{"compound": "diamond cubic Si", "space_group": "Fd-3m", "system": "(111) surface, 6.3 Å film, hydrogen-capped", "method": "HSE06@PBE", "calculated smallest valence-to-conduction band gap at the same k-point [eV]": 2.741, "observed": "bulk Si (diamond, Fd-3m): smallest direct gap 3.4 eV (approximate)"}
{"compound": "BiITe", "space_group": "P3m1", "system": "2D sheet, 1-layer slab", "method": "HSEsol", "calculated smallest valence-to-conduction band gap at the same k-point [eV]": 2.569, "observed": "bulk BiITe (P-3m1): band gap 0.38 eV"}
{"compound": "LiCl", "space_group": "P63mc", "system": "(11-20) surface, 7.9 Å film", "method": "PBE+D3(BJ)", "calculated smallest valence-to-conduction band gap at the same k-point [eV]": 5.862, "observed": "bulk LiCl (rock-salt, Fm-3m): band gap 9.5 eV (approximate)"}
{"compound": "ClHNa2", "system": "slab model of the (11-20) surface, t_film ≈ 7 Å, surface ∥ parent {110}_cubic, outermost Cl → Br", "method": "DFT-PBE", "calculated smallest valence-to-conduction band gap at the same k-point [eV]": 3.386}
{"compound": "Na4SnS4", "space_group": "P-421c", "method": "GLLB-SC", "calculated smallest valence-to-conduction band gap at the same k-point [eV]": 4.260}
{"compound": "N6Sc5Y(100) slab", "space_group": "C2/m", "system": "6.9-Å-thick slab", "method": "DFT-r2SCAN", "calculated smallest valence-to-conduction band gap at the same k-point [eV]": 0.603}
{"compound": "ordered AlSe0.5S0.5", "space_group": "P6_3mc", "system": "2D sheet, number of layers: 2", "method": "HSE06@PBE", "calculated smallest valence-to-conduction band gap at the same k-point [eV]": 3.284}
{"compound": "B1 PbS(001) slab", "system": "14.8-Å-thick slab", "method": "vdW-DF-C09", "calculated smallest valence-to-conduction band gap at the same k-point [eV]": 0.829, "observed": "bulk PbS (rocksalt, Fm-3m): smallest direct gap 0.41 eV (300 K, direct)"}
{"compound": "Pb3S2Se(11-20) slab", "space_group": "P-3m1", "system": "4.2-Å-thick slab", "method": "DFT-HSE06", "calculated smallest valence-to-conduction band gap at the same k-point [eV]": 2.512}
{"compound": "MoSeTe", "space_group": "P-3m1", "system": "2D sheet, number of layers: 4", "method": "PBE+D3(BJ)", "calculated smallest valence-to-conduction band gap at the same k-point [eV]": 1.295}
{"compound": "KS2Y(11-20) slab", "space_group": "R-3m", "system": "4.1-Å-thick slab", "method": "HSE06@PBE", "calculated smallest valence-to-conduction band gap at the same k-point [eV]": 4.091}
{"compound": "MgCdZn2O4", "space_group": "P3m1", "method": "HSE06@PBE", "calculated smallest valence-to-conduction band gap at the same k-point [eV]": 1.947}
{"compound": "AlAs3In2(11-20) slab", "space_group": "P3m1", "system": "6.3-Å-thick slab", "method": "HSE06@PBE", "calculated smallest valence-to-conduction band gap at the same k-point [eV]": 1.288}
{"compound": "CaCuP(11-20) slab", "space_group": "P6_3/mmc", "system": "6.0-Å-thick slab", "method": "DFT-PBE", "calculated smallest valence-to-conduction band gap at the same k-point [eV]": 0.525}
{"compound": "In3ScTe4", "system": "slab model of the (100) surface, thickness ≈ 8 Å, Se substituted for the outermost Te", "method": "DFT-PBE", "calculated smallest valence-to-conduction band gap at the same k-point [eV]": 1.017}
{"compound": "As2GaIn2P(11-20) slab", "space_group": "P3m1", "system": "4.2-Å-thick slab", "method": "DFT-HSE06", "calculated smallest valence-to-conduction band gap at the same k-point [eV]": 2.496}
{"compound": "Cd3SSeTe", "space_group": "Imm2", "system": "(100) surface, 4.4 Å film", "method": "PBE0@PBE", "calculated smallest valence-to-conduction band gap at the same k-point [eV]": 3.080}
{"compound": "Na2Te", "system": "slab model of the (110) surface, thickness ≈ 8 Å, K substituted for the outermost Na", "method": "PBE+D3(BJ)", "calculated smallest valence-to-conduction band gap at the same k-point [eV]": 1.778}
{"compound": "alpha-SeSn", "system": "2D sheet, number of layers: 3", "method": "DFT-PBE", "calculated smallest valence-to-conduction band gap at the same k-point [eV]": 0.932, "observed": "bulk SeSn (orthorhombic layered Pmcn, Pnma): smallest direct gap 1.05 eV (300 K, polarised white-light reflection/transmission)"}
{"compound": "ordered Ga0.5Al0.5N(110) slab", "space_group": "P4/mmm", "system": "18.6-Å-thick slab", "method": "PBE0@PBE", "calculated smallest valence-to-conduction band gap at the same k-point [eV]": 3.319}
{"compound": "GeS2Se2Sn", "space_group": "Pm", "system": "2D sheet, 1-layer slab", "method": "PBE+D3(BJ)", "calculated smallest valence-to-conduction band gap at the same k-point [eV]": 0.438}
{"compound": "HfS3SeZr", "space_group": "Cm", "system": "2D sheet, number of layers: 2", "method": "PBE+D3(BJ)", "calculated smallest valence-to-conduction band gap at the same k-point [eV]": 0.752}
{"compound": "ordered Hf0.5Ti0.5O2", "space_group": "I4_1md", "method": "HSEsol", "calculated smallest valence-to-conduction band gap at the same k-point [eV]": 4.100}
{"compound": "BiSbSnTe4", "space_group": "R3m", "method": "HSEsol", "calculated smallest valence-to-conduction band gap at the same k-point [eV]": 0.435}